First-principles data

Q: What does r2SCAN+U give for ZnMnSnO<sub>4</sub> (P4<sub>1</sub>22)?
A: The theoretical VBM–CBM gap is 1.68 eV.

Task: estimate the HSE result for MgTi(BO<sub>3</sub>)<sub>2</sub> (R-3).
Answer: theoretical VBM–CBM gap 4.69 eV

Task: estimate the r2SCANh result for Hf<sub>2</sub>ON<sub>2</sub> (P1).
Answer: theoretical VBM–CBM gap 3.03 eV

Q: What does HSE give for AgCu<sub>2</sub>PS<sub>4</sub> (I-4)?
A: The theoretical VBM–CBM gap is 2.18 eV.

Task: estimate the HSE result for Zn<sub>3</sub>In<sub>2</sub>Se<sub>6</sub> (R3).
Answer: theoretical VBM–CBM gap 1.86 eV

Q: What does r²SCAN give for Rh<sub>2</sub>ZrSi (Pnma)?
A: The theoretical VBM–CBM gap is 0.00 eV.

Task: estimate the DD-r2SCANH with spin-orbit coupling result for ScInF6 (R-3).
Answer: theoretical VBM–CBM gap 12.03 eV

Task: estimate the HSE result for Al<sub>2</sub>TeSe (R3m).
Answer: theoretical VBM–CBM gap 1.71 eV

Task: estimate the HSE result for KNaEuNbO5 (P4/nmm).
Answer: theoretical VBM–CBM gap 3.50 eV

Task: estimate the HSE result for LiNbO3-type MgTiO3 (R3c).
Answer: theoretical VBM–CBM gap 5.11 eV
As measured, MgTiO3 (geikielite, R-3) has a band gap of 3.7 eV.

Q: What does r²SCAN give for lanthanum dititanate (Cmc2<sub>1</sub>)?
A: The theoretical VBM–CBM gap is 3.29 eV.
When La2Ti2O7 (monoclinic perovskite, P21) is measured, the band gap is 3.8 eV.

Q: What does QSGW give for rutile tin dioxide (P4<sub>2</sub>/mnm)?
A: The theoretical VBM–CBM gap is 4.72 eV.
In experiments on it, the band gap is 3.47 eV (298 K).

Q: What does HSE give for LuBiS<sub>3</sub> (R3c)?
A: The theoretical VBM–CBM gap is 2.66 eV.

Task: estimate the HSE result for paraelectric barium aluminate.
Answer: theoretical VBM–CBM gap 5.64 eV
When BaAl2O4 (P63) is measured, the optical gap is 6.5 eV (roughly, at 10 K, by ultraviolet excitation spectroscopy, on a powder).

Task: estimate the DD-r2SCANH with spin-orbit coupling result for Sc<sub>3</sub>InO<sub>6</sub> (Cmc2<sub>1</sub>).
Answer: theoretical VBM–CBM gap 5.14 eV

Q: What does DD-RSH-CAM with spin-orbit coupling give for Cu<sub>2</sub>Ga<sub>2</sub>Te<sub>3</sub>Se (C2)?
A: The theoretical VBM–CBM gap is 1.49 eV.